DFT results

When Si2NCl5 in P2_1/c is calculated with r2SCAN+rVV10, the band-gap shift per unit pressure is 56.4 meV/GPa, the calculated derivative of the band gap with respect to ln V is -0.51 eV, the calculated volume deformation potential of the minimum direct band gap is -0.55 eV and the bulk modulus is 9.0 GPa. When Mn4SiO7 in P6_3 is calculated with r2SCAN+U, the band-gap shift per unit pressure is -27.5 meV/GPa, the calculated derivative of the band gap with respect to ln V is 3.50 eV, the calculated volume deformation potential of the minimum direct band gap is 3.57 eV, the volume scaling exponent of the magnetic moment is 0.12 and the bulk modulus is 127 GPa. We ran r2SCAN on LiCl in P6_3mc and found that its band-gap shift per unit pressure is 140 meV/GPa, its calculated derivative of the band gap with respect to ln V is -3.67 eV, its calculated volume deformation potential of the minimum direct band gap is -3.67 eV and its bulk modulus is 26.3 GPa. Experiment gives LiCl (rocksalt, Fm-3m) a bulk modulus of 29.8 GPa (293 K). When Ca(HSeO4)2·H2O in P2_1/c is calculated with r2SCAN+rVV10, the band-gap shift per unit pressure is 9.1 meV/GPa, the calculated derivative of the band gap with respect to ln V is -0.34 eV, the calculated volume deformation potential of the minimum direct band gap is -0.34 eV and the bulk modulus is 37.2 GPa. We ran r2SCAN on Ag3AuSe2 in I4_132 and found that its band-gap shift per unit pressure is 24.2 meV/GPa, its calculated derivative of the band gap with respect to ln V is -1.38 eV, its calculated volume deformation potential of the minimum direct band gap is -1.38 eV and its bulk modulus is 56.8 GPa. When Na2SrSnS4 in R3c is calculated with r2SCAN, the band-gap shift per unit pressure is 20.5 meV/GPa, the calculated derivative of the band gap with respect to ln V is -0.62 eV, the calculated volume deformation potential of the minimum direct band gap is -0.60 eV and the bulk modulus is 30.2 GPa. We ran r2SCAN on Li5GaS4 in P21/m and found that its band-gap shift per unit pressure is -43.3 meV/GPa, its calculated derivative of the band gap with respect to ln V is 1.53 eV, its calculated volume deformation potential of the minimum direct band gap is -0.69 eV and its bulk modulus is 35.3 GPa. When BaSrOTe in P4/nmm is calculated with r2SCAN+rVV10, the band-gap shift per unit pressure is -72.6 meV/GPa, the calculated derivative of the band gap with respect to ln V is 3.13 eV, the calculated volume deformation potential of the minimum direct band gap is 2.99 eV and the bulk modulus is 43.1 GPa. When Pb3ZrTi2O9 in Pmm2 is calculated with r2SCAN, the band-gap shift per unit pressure is -17.1 meV/GPa, the calculated derivative of the band gap with respect to ln V is 1.21 eV, the calculated volume deformation potential of the minimum direct band gap is 0.78 eV and the bulk modulus is 71.1 GPa. We ran r2SCAN+rVV10 on HfS3 in P2_1/m and found that its band-gap shift per unit pressure is -28.9 meV/GPa, its calculated derivative of the band gap with respect to ln V is 1.14 eV and its bulk modulus is 39.5 GPa. When KPF6 in R-3 is calculated with r2SCAN, the band-gap shift per unit pressure is 198 meV/GPa, the calculated derivative of the band gap with respect to ln V is -4.32 eV, the calculated volume deformation potential of the minimum direct band gap is -4.32 eV and the bulk modulus is 21.8 GPa. In experiments on KPF6 (phase not stated), the bulk modulus is 15 GPa. When NaSr3CoO6 in R-3c is calculated with r2SCAN+U, the band-gap shift per unit pressure is -4.7 meV/GPa, the calculated derivative of the band gap with respect to ln V is 0.49 eV, the calculated volume deformation potential of the minimum direct band gap is 0.18 eV, the volume scaling exponent of the magnetic moment is 0.60 and the bulk modulus is 103 GPa. We ran r2SCAN+rVV10 on C7H6AgNO2 in Pna2_1 and found that its band-gap shift per unit pressure is -72.2 meV/GPa, its calculated derivative of the band gap with respect to ln V is 1.21 eV, its calculated volume deformation potential of the minimum direct band gap is 0.90 eV and its bulk modulus is 16.8 GPa. When MnGeF6 in Fm-3m is calculated with r2SCAN+U, the band-gap shift per unit pressure is -41.7 meV/GPa, the calculated derivative of the band gap with respect to ln V is 3.51 eV, the calculated volume deformation potential of the minimum direct band gap is 3.51 eV, the volume scaling exponent of the magnetic moment is 0.03 and the bulk modulus is 84.2 GPa. We ran r2SCAN+rVV10 on Hg2CdSeS2 in Cmc21 and found that its band-gap shift per unit pressure is 27.7 meV/GPa, its calculated derivative of the band gap with respect to ln V is -1.63 eV, its calculated volume deformation potential of the minimum direct band gap is -1.63 eV and its bulk modulus is 58.8 GPa. We ran r2SCAN+U on Mg2TaMoO6 in R3 and found that its band-gap shift per unit pressure is -8.6 meV/GPa, its calculated derivative of the band gap with respect to ln V is 1.58 eV, its calculated volume deformation potential of the minimum direct band gap is 1.01 eV, its volume scaling exponent of the magnetic moment is 0.13 and its bulk modulus is 183 GPa. When Mg6FeO8 in Fm-3m is calculated with r2SCAN+U, the band-gap shift per unit pressure is 9.5 meV/GPa, the calculated derivative of the band gap with respect to ln V is -1.45 eV, the calculated volume deformation potential of the minimum direct band gap is -1.45 eV, the volume scaling exponent of the magnetic moment is 0.40 and the bulk modulus is 153 GPa. When Mg4CdTe5 in P3m1 is calculated with r2SCAN+rVV10, the band-gap shift per unit pressure is 83.2 meV/GPa, the calculated derivative of the band gap with respect to ln V is -3.27 eV, the calculated volume deformation potential of the minimum direct band gap is -3.27 eV and the bulk modulus is 39.2 GPa. We ran r2SCAN+rVV10 on W2MoTe4Se2 in P3m1 and found that its band-gap shift per unit pressure is 49.4 meV/GPa, its calculated derivative of the band gap with respect to ln V is -1.56 eV, its calculated volume deformation potential of the minimum direct band gap is -1.56 eV and its bulk modulus is 31.6 GPa. We ran r2SCAN+rVV10 on CsYbCl3 in Pm-3m and found that its band-gap shift per unit pressure is 98.9 meV/GPa, its calculated derivative of the band gap with respect to ln V is -3.04 eV, its calculated volume deformation potential of the minimum direct band gap is -3.04 eV and its bulk modulus is 30.8 GPa. We ran r2SCAN+U on rutile FeF2 and found that its band-gap shift per unit pressure is 17.8 meV/GPa, its calculated derivative of the band gap with respect to ln V is -1.91 eV, its calculated volume deformation potential of the minimum direct band gap is -1.81 eV, its volume scaling exponent of the magnetic moment is 0.06 and its bulk modulus is 107 GPa. In the lab, it shows a bulk modulus of 103.7 GPa (298 K, from measured elastic constants). We ran r2SCAN on NaP4N7 in C2/c and found that its band-gap shift per unit pressure is -16.8 meV/GPa, its calculated derivative of the band gap with respect to ln V is 1.91 eV, its calculated volume deformation potential of the minimum direct band gap is 2.30 eV and its bulk modulus is 114 GPa. We ran r2SCAN on LiSrLuS3 in C2/m and found that its band-gap shift per unit pressure is -54.1 meV/GPa, its calculated derivative of the band gap with respect to ln V is 3.29 eV, its calculated volume deformation potential of the minimum direct band gap is 2.54 eV and its bulk modulus is 60.8 GPa. We ran r2SCAN+rVV10 on Sn2Te5 in C2/m and found that its band-gap shift per unit pressure is -357 meV/GPa, its calculated derivative of the band gap with respect to ln V is 7.05 eV, its calculated volume deformation potential of the minimum direct band gap is 2.18 eV and its bulk modulus is 19.8 GPa.